Calculated properties

1. AgNa4Cl5 (space group Immm), biaxially strained by -1.5% in the (001) plane: GGA-PBEsol unit cell dimension a 3.891 angstrom, unit cell dimension b 5.478 angstrom, c-axis lattice parameter 19.83 angstrom, volumetric mass density 2.962 g/cm3, mean nearest-neighbour distance 2.739 angstrom, min. Cl–1NN distance 2.739 angstrom
2. Mg2Zn2SiGeO8 (space group Imm2): GGA-PBEsol unit cell dimension a 5.773 angstrom, unit cell dimension b 5.847 angstrom, c-axis lattice parameter 8.209 angstrom, volumetric mass density 4.891 g/cm3, mean nearest-neighbour distance 1.821 angstrom
3. CrNbS4 (space group Cmmm), -1% uniaxial strain along [001]: GGA-PBEsol unit cell dimension a 8.052 angstrom, unit cell dimension b 8.167 angstrom, c-axis lattice parameter 3.323 angstrom, volumetric mass density 4.151 g/cm3, mean nearest-neighbour distance 2.323 angstrom, min. Cr–1NN distance 2.280 angstrom
4. Cu2SSe (space group P3m1), biaxially strained by +0.75% in the (0001) plane: LDA unit cell dimension a 3.813 angstrom, c-axis lattice parameter 16.58 angstrom, volumetric mass density 5.682 g/cm3, mean nearest-neighbour distance 2.252 angstrom, min. Cu–1NN distance 2.204 angstrom, largest Cu–ligand distance in the first coordination shell 2.345 angstrom
5. CaAu5 (space group F-43m): GGA-PBEsol unit cell dimension a 7.720 angstrom, volumetric mass density 14.80 g/cm3, mean nearest-neighbour distance 2.882 angstrom, min. Au–1NN distance 2.722 angstrom, largest Au–ligand distance in the first coordination shell 3.343 angstrom; vs measured: a = 7.747 Å (C15b)
6. KSrVO4 (space group P212121): PBE+U unit cell dimension a 5.941 angstrom, unit cell dimension b 7.567 angstrom, c-axis lattice parameter 10.09 angstrom; vs measured: a = 5.865, b = 7.491, c = 10.021 Å (diffraction, on the paper's own axes)
7. rock-salt CrTe: GGA-PBE unit cell dimension a 5.722 angstrom, volumetric mass density 6.368 g/cm3, mean nearest-neighbour distance 2.861 angstrom
8. W2Mo2S7Se (space group Pm), -3% [010] uniaxial strain: PBE+D3(BJ) unit cell dimension a 5.516 angstrom, unit cell dimension b 3.073 angstrom, c-axis lattice parameter 12.25 angstrom, volumetric mass density 6.900 g/cm3, mean nearest-neighbour distance 2.399 angstrom, min. W–1NN distance 2.386 angstrom